DFT results

At the PBEsol level, GaScAg2SSe3 (No. 1) shows a volume per atom of 24.5 Å^3/atom. According to r2SCAN+SOC, ZnGePAs (No. 160) has a volume per atom of 21.4 Å^3/atom. According to LDA, GaIn3NAs3 (No. 156) has a volume per atom of 22.7 Å^3/atom. At the MACE-MPA-0 (machine-learned potential) level, In2Au3Mg (No. 164) shows a volume per atom of 20.1 Å^3/atom. According to PBEsol, Pt5Cr (No. 123) has a volume per atom of 14.4 Å^3/atom. At the MS2 level, ordered ZnSe0.4Te0.6 (No. 119) shows a volume per atom of 25.8 Å^3/atom. According to PBEsol, AgCl (P42/mnm) has a volume per atom of 26.6 Å^3/atom. When AgCl (Fm-3m) is measured, the volume is 21.33 Å³/atom (diffraction). At the r2SCAN level, Cd2Be3STe4 (No. 8) shows a volume per atom of 25.1 Å^3/atom. At the HSE06 level, Al5InAsSb5 (No. 156) (+1.5% (11-20) biaxial strain) shows a volume per atom of 29.8 Å^3/atom. At the PBEsol level, TiMnRhGe (F-43m) (+1.6% biaxial strain in the (001) plane) shows a volume per atom of 13.2 Å^3/atom. According to OFR2, titanium monosilicide (No. 123) has a volume per atom of 14.2 Å^3/atom. According to rVV10, Li2TeBr6 (P-31m) has a volume per atom of 27.6 Å^3/atom. According to HSE06, Lu2PbO4 (No. 63) has a volume per atom of 14.6 Å^3/atom. At the r2SCAN+rVV10 level, Ru2Si (No. 225) shows a volume per atom of 14.5 Å^3/atom. At the PBEsol level, Au2SrO2 (No. 141) shows a volume per atom of 17.1 Å^3/atom. At the HSE06 level, La2ScInN (P4/mmm) shows a volume per atom of 24.2 Å^3/atom. According to rev-vdW-DF2, Al4Pd2Au (No. 65) has a volume per atom of 16.1 Å^3/atom. At the HSE12 level, ZrLu2N3 (No. 164) shows a volume per atom of 12.8 Å^3/atom. At the r2SCAN level, ordered Sn0.5Ge0.5 (No. 12) shows a volume per atom of 28.7 Å^3/atom. At the PBEsol level, Na3Cs3H4F2 (No. 38) shows a volume per atom of 22.3 Å^3/atom. At the PBEsol level, SnPbSTe (No. 12) shows a volume per atom of 28.2 Å^3/atom. According to PBEsol+D3, Mg2K2AsSb (No. 99) has a volume per atom of 28.0 Å^3/atom. At the HSE06+D3(BJ) level, Ga5InTe3Se3 (No. 8) (-2% axial strain in the [010] direction) shows a volume per atom of 26.5 Å^3/atom. According to PET-MAD-S 1.6 (machine-learned potential), MoNbTaP3 (No. 8) has a volume per atom of 15.3 Å^3/atom.